{"formula": "Mg2Ir5AlB2", "sg": "P4/mbm", "case": "neutral Mg antisite on the Ir site (4-fold site), 40-atom supercell", "xc": "DFT (PBEsol)", "density of states within about 0.4 eV of the Fermi level [states/eV per atom]": 0.269}
{"formula": "MnPt3O6", "sg": "Cmmm", "case": "neutral Pt vacancy (6-fold site), 30-atom supercell", "xc": "DFT (r2SCAN)", "remark": "not the ground state; doubtful: the result may have an error that comes from the set-up or the analysis", "largest spin moment on one atom [μB]": 3.785}
{"formula": "Y2NBi", "sg": "P4/nmm", "xc": "MACE-MPA-0 (machine-learned potential)", "bulk modulus [GPa]": 78}
{"formula": "Sc3ZnAl2(110) surface", "sg": "P4/mmm", "case": "4.6-Å-thick slab", "xc": "hybrid DFT (HSE06)", "density of states within about 0.2 eV of the Fermi level [states/eV per atom]": 0.684}
{"formula": "In4NPAs2", "sg": "P-42m", "case": "neutral As vacancy, 32-atom supercell", "xc": "DFT (r2SCAN)", "mean outward shift of the defect site's first shell of neighbours [Å]": -0.300, "largest shift of a host atom [Å]": 0.486}
{"formula": "Na2TiTeO6", "sg": "R-3", "xc": "HISS", "calculated smallest direct gap [eV]": 4.623}
{"formula": "La2I5(110) surface", "sg": "P21/m", "case": "7.7-Å-thick slab", "xc": "DFT (r2SCAN)", "surface energy [J/m²]": 0.17}
{"formula": "Ba3Pd7In2(100) surface", "sg": "C2/m", "case": "14.0-Å-thick slab", "xc": "r²SCAN+SOC", "remark": "doubtful: it includes the strain energy of another functional's geometry", "surface energy [J/m²]": 0.87}
{"formula": "CoTi2Ge2", "sg": "P4/mbm", "xc": "DFT (PBEsol)", "remark": "without LO-TO splitting", "highest zone-center phonon [cm⁻¹]": 335}
{"formula": "CaYAgS3(010) surface", "sg": "P21/m", "case": "7.8-Å-thick slab", "xc": "DFT (PBEsol)", "ionization energy [eV]": 5.21}
{"formula": "6R-calcium disilicide", "observed": "CaSi2 (P-3m1): volume = 22.25 Å³/atom (diffraction)", "xc": "MACE-MPA-0 (machine-learned potential)", "volume [Å³ per atom]": 21.6}
{"formula": "ZnIn2SnAs4", "sg": "I-42m", "case": "Te replacing As, 1 of 16 replaced", "xc": "DFT (PBEsol)", "remark": "doubtful", "substitution energy [eV]": 0.29}
{"formula": "SrCa2YPt", "sg": "P4/mmm", "case": "neutral Y vacancy, 30-atom cell, μi = μi(pure element)", "xc": "hybrid DFT (HSE06)", "remark": "doubtful: it includes the strain energy of another functional's geometry", "formation energy [eV]": 1.51}
{"formula": "In2Al3GaP4As2", "sg": "C2", "xc": "DFT (PBEsol)", "remark": "doubtful", "mean electronic relative permittivity": 10.19, "long-wavelength refractive index (mean over directions)": 3.192}
{"formula": "Zn2Al3", "sg": "P-3m1", "case": "Ga replacing Al (next to 6 Al and 6 Zn), 1 of 21 replaced", "xc": "r²SCAN+SOC", "density of states within about 0.4 eV of the Fermi level [states/eV per atom]": 0.328}
{"formula": "strontium tungstate", "sg": "C2/c", "case": "Ti replacing Sr, 1 of 4 replaced", "xc": "vdW-DF-cx", "net spin moment of the cell [μB]": 2, "largest spin moment on one atom [μB]": 1.198}